First-principles data

compound, symmetry, case, observed, method, remark, result
wurtzite cadmium telluride, P6₃mc, -, "CdTe (F-43m): shear modulus = 14.2 GPa, Young's modulus = 36.5 GPa (polycrystal, 298 K, hot-pressed Irtran)", MACE-MPA-0 (machine-learned potential), -, Voigt–Reuss–Hill shear modulus 11.72 GPa; Hill Young's modulus EH 31.44 GPa; C11 49.77 GPa; C12 28.59 GPa; C13 20.29 GPa; C33 60.02 GPa
zinc-blende SiGe, F-43m, -, -, DFT (PBEsol), -, mass density 3.941 g/cm^3; mean nearest-neighbour distance 2.398 Å; cell length a 5.537 Å; Si-site bond length averaged over the 4 nearest neighbours 2.398 Å
calcite-type iron borate, -, no spin, FeBO3 (R-3c): volume = 8.95 Å³/atom (diffraction), DFT (r2SCAN), -, atomic volume 7.9 Å^3/atom
ScFe₃Pt₃P₄, Amm2, spins alternating (001) planes, -, DFT (PBE), -, density of states within about 0.4 eV of the Fermi energy 0.541 states/eV per atom; maximum site-projected spin moment 0.703 μB; total energy with respect to the ferromagnetically initialised solution 5.82 meV per Fe atom
ScAlO3, R3c, at 2 GPa, -, rigid-ion Morse (force field), without LO-TO splitting, ω_max(Γ) 836 cm⁻¹
NiCu4, R-3m, -1.2% uniaxial strain along [0001], -, DFT (PBEsol), -, cell length a 2.503 Å; unit-cell edge length c 30.36 Å; mass density 9.462 g/cm^3; mean nearest-neighbour distance 2.478 Å; minimum first-shell coordination distance d_min of Ni 2.463 Å; maximum distance from Ni to its first-shell neighbors 2.503 Å
tantalum pentoxide, I4/mmm, -, "Ta2O5 (Amm2): band gap = 4.0 eV (powder, diffuse reflectance)", GLLB-SC, -, computed lowest direct bandgap 3.796 eV
Pb₆SeTe₅, C2/m, "+2.4% biaxial strain in the (100) plane, other dimensions held", -, GLLB-SC, doubtful, mh* (harmonic average over directions) 0.184 m₀
Sn₂SiGe₃, P3m1, -, -, PET-OMAD-S (machine-learned potential), -, "C44 25.76 GPa; νH 0.272; theoretical Vickers hardness (Hv, empirical model) 4.496 GPa; polycrystalline longitudinal elastic wave velocity vl 4.300 km s⁻¹; aggregate shear-wave velocity VS 2.406 km s⁻¹; Debye temperature (elastic) 269.1 K"
Sc₂Al₃B₃N₈, Pm, at 8 GPa, -, hybrid DFT (HSE06), -, computed band-gap energy 3.42 eV
HfVSe4, -, sheet, -, DFT (PBEsol), -, work function Φ 5.35 eV
NaAlOSe, Pmm2, -, -, PBE+D3(BJ), -, atomic volume 19.1 Å^3/atom
AlPS4, P-42c, -, -, PET-MAD-S 1.6+D3(BJ) (machine-learned potential), -, lowest optical-branch frequency at the BZ center (negative for an imaginary mode) 66.76 cm⁻¹
MgZnGeO₄, I2₁2₁2₁, +1.2% uniaxial strain along [010], -, DFT (PBE), -, atomic volume 12.6 Å^3/atom
ordered In₀.₅Al₀.₅P₀.₂₅Sb₀.₇₅, P3m1, -, -, PET-OMAD-S (machine-learned potential), without LO-TO splitting, ω_max(Γ) 403 cm⁻¹
zirconium monosulfide, P4/nmm, -2.25% biaxial strain in the (001) plane, -, DFT (r2SCAN), -, density of states within about 0.2 eV of the Fermi energy 0.663 states/eV per atom; mean in-plane stress (negative in compression) -5.065 GPa
Mn₄Nb₂O₉, P3̄c1, -, "a = 5.326, c = 14.307 Å (synchrotron powder X-ray diffraction)", PBE+U, -, cell length a 5.391 Å; unit-cell edge length c 14.52 Å
NaFeAsO₄, R3̄, -, -, PBE+U, -, cell length a 5.103 Å; unit-cell edge length c 26.98 Å
Ba2SrO3, P-3m1, -, -, DFT (PBE), -, Voigt–Reuss–Hill shear modulus 41.42 GPa; Hill Young's modulus EH 104.4 GPa; C11 125.2 GPa; C12 45.38 GPa; C13 45.39 GPa
ordered Ga₀.₂₅Sc₀.₇₅N, Cm, -, -, DFT (PBE), -, mass density 4.111 g/cm^3; mean nearest-neighbour distance 2.058 Å; cell length a 11.22 Å; lattice constant b 3.578 Å; unit-cell edge length c 6.361 Å; conventional unit cell angle β 124.5 degrees
rutile tantalum dioxide, P4₂/mnm, "+1% biaxial strain in the (001) plane, other dimensions held", "TaO2 (P42/mnm): band gap = 0.3 eV (film, spectroscopic ellipsometry)", DFT (LDA), -, computed band-gap energy 0.00 eV
ordered Cs₀.₂₅K₀.₇₅Cl, Pm3̄m, -1.6% biaxial strain in the (001) plane, -, DFT (PBE), -, atomic volume 35.2 Å^3/atom
ScCuCr₂S₄, P4/mmm, at 2.5 GPa, -, DFT (PBE), -, net spin moment 0.00 μB per atom
ordered In₀.₅Al₀.₅As₀.₅Sb₀.₅, P3m1, -0.75% biaxial strain in the (10-10) plane, -, SevenNet-0 (machine-learned potential), -, lowest optical-branch frequency at the BZ center (negative for an imaginary mode) 54.58 cm⁻¹